Calculated properties

ordered Mg0.125Zn0.875O (#156) by DFT-PBE → a 3.284 Å, cell length c 21.09 Å
potassium chromium disulfide(11-20) (#166), 7.2-Å-thick slab by DFT (LDA) → ionisation energy 3.15 eV
r-boron nitride, 2D slab, 2L by r2SCAN+rVV10 → directionally averaged hole effective mass (harmonic mean) 1.449 m_e
CoNi3Si4 (#31), substitutional Ag on the Ni site (Ag_Ni) (next to 4 Ni and 6 Si), 16.7% Ag substitution by DFT-PBEsol → a 3.351 Å, unit-cell parameter b 10.36 Å, cell length c 5.653 Å, average distance from the dopant site to its 10 nearest neighbors 2.605 Å, ΔV/V (per-atom volumes) 4.620 %
ordered In0.5Ga0.5As (#156), neutral antisite As on the In sublattice (As_In), 36-atom cell, chemical potentials of the pure elements by DFT (r2SCAN) (remark: doubtful: it includes the strain energy of another functional's geometry) → formation energy E_f 1.81 eV
Sn3GeO8 (Immm), neutral Sn vacancy (site 1 of 2), 24-atom cell, from the pure elements by MACE-MPA-0 (machine-learned potential) → formation energy E_f 11.34 eV
diamond cubic silicon(001), film thickness: 8.2 Å, termination: H by DFT (r2SCAN) → computed bandgap 1.72 eV [measured: bulk Si (diamond cubic, Fd-3m): band gap 1.1 eV]
ScGaN2 (Pmn21) by DFT-PBEsol → formation enthalpy -1.15 eV/atom
Hg2ZnTe3 (#44) by Stillinger-Weber (force field) → volume 31.8 A^3/atom
In3GaN4 (P3m1), S substituting for N (site 4 of 4), 1 in 16 by PBE+D3 (remark: doubtful: it includes the strain energy of another functional's geometry) → substitution energy E_sub 0.09 eV
Mg2ZnO3(10-10) (#164), 7.8-Å-thick slab by DFT-PBEsol → surface energy 2.67 J m⁻²
HfZrCN (#123), neutral N vacancy (V_N), periodic cell with 32 atoms by DFT-PBE → DOS near EF (about ±0.4 eV) 0.246 states/eV per atom
WSSe (#8), 2D slab, 1-layer-thick film by PBE+D3(BJ) (remark: doubtful) → electron effective mass m* 0.64 m_e
TiW3(100) (#12), 13.4-Å-thick slab by DFT (LDA) → work function Φ 4.61 eV
ordered PdGe0.5Si0.5(100) (#4), 4.9-Å-thick slab by DFT-PBEsol → surface energy 0.76 J m⁻²
ordered BeIr2Ga0.5Al0.5 (#166) by DFT (r2SCAN) → a 4.117 Å, cell length c 20.20 Å